Crystal	Space group	Case	Method	Remark	Result	expt.
CsCl-type CsBr	-	-	PBE+D3(BJ)	-	electron band mass 0.31 m_0	-
Na3V6N11	No. 100	+3.6% biaxial strain in the (100) plane	r²SCAN	-	electron band mass 1.85 m_0	-
B2 IrAl	-	at 6 GPa	DFT-LDA	-	computed band gap 0.00 eV	-
3C-SiC	No. 216	-	HSE	-	computed band gap 2.34 eV	band gap 2.3 eV
TiMn2NbO8	No. 65	-	HSEsol	not the ground state	magnetization M 0.58 μB per atom	-
Nb2TaRu3	No. 123	-	PET-OMAD-S (machine-learned potential)	-	ΔEf -0.22 eV atom⁻¹	-
Zr3GeO8	No. 215	-	rigid-ion Morse (force field)	without LO-TO splitting	highest Γ-point phonon frequency 901 cm^-1	-
ordered ZnS0.5Se0.5	No. 166	-	GGA-PBEsol	-	D_calc 5.885 g/cc; mean nearest-neighbour (NN) spacing 2.554 Å; lattice constant a 3.626 Å; c-axis lattice parameter 35.96 Å; average nearest-neighbor distance at the 6-coordinate Zn site 2.575 Å	-
Ga3Al2N2As3	No. 160	-	MACE-MPA-0 (machine-learned potential)	-	ΔEf -0.38 eV atom⁻¹	-
Y3Sc3InN7	No. 160	-1.5% uniaxial strain along [0001]	PET-OMat-S (machine-learned potential)	-	V/N 13.0 Å^3/atom	-
ordered Mg0.25Zn0.75O	No. 8	-3% biaxial strain in the (100) plane	GGA-PBE	-	directional harmonic mean hole mass ⟨1/mh*⟩⁻¹ 0.709 m_0; strain energy 14.90 meV/atom; average in-plane normal stress (+ tensile, − compressive) -6.633 GPa	-
NbW3CN3	No. 156	-	PET-OMat-S (machine-learned potential)	-	V/N 10.6 Å^3/atom	-
spinel MnIn2O4	-	-0.75% biaxial strain in the (001) plane	PET-OMat-S (machine-learned potential)	without LO-TO splitting	highest Γ-point phonon frequency 556 cm^-1	-
ordered Cd0.5Zn0.5Se0.5S0.5	No. 25	-	LDA+U	-	computed band gap 0.95 eV	Cd0.5Zn0.5Se0.5S0.5 (wurtzite, P63mc): band gap 2.43 eV (film, 300 K, optical transmission)
ordered Zr0.75Ti0.25O2	No. 38	-	HSEsol	-	computed lowest direct band-gap energy E_dir 4.421 eV	-
PdSe2	Pbca	-	PET-MAD-S 1.6 (machine-learned potential)	doubtful: it includes the strain energy of another functional's geometry	total energy with respect to the pyrite-type structure -0.010 meV/atom	-